Calculated properties

LiCd2InSe2S2 (Fmm2) was studied in GGA-PBEsol, where its atomic volume equals 25.2 Å3/atom.

Within r²SCAN, SnCuPd2 (I4/mmm) (ε_biax = -4.5% in the (010) plane) (remark: without LO-TO splitting) is found to have a top zone-centre optical mode of 214 cm-1.

Within WC, CsScS2 (R-3m) is found to have an effective mass of electrons of 0.53 m₀.

IrSbTe (P213) was studied in DD-r²SCANH, where its calculated band-gap energy equals 1.18 eV.

molybdenum phosphide (MoP) (Cmcm) was studied in HISS, where its atomic volume equals 13.5 Å3/atom. Experiment gives MoP (P-6m2) a volume of 14.35 Å³/atom (diffraction).

Within HISS, Zn4FeMn (P4/mmm) (uniaxial strain ε = -0.8% along [100]) is found to have a net magnetization of 1.19 μB/atom.

Within GGA-PBEsol, GaZnCd4 (P4/mmm) is found to have a min. optical phonon freq. at Γ (imag. as negative) of 19.29 cm-1.

Cd2Ir3Zr2 (R-3m) (uniaxial strain ε = +2.4% along [1-100]) was studied in HSE, where its min. optical phonon freq. at Γ (imag. as negative) equals 72.60 cm-1.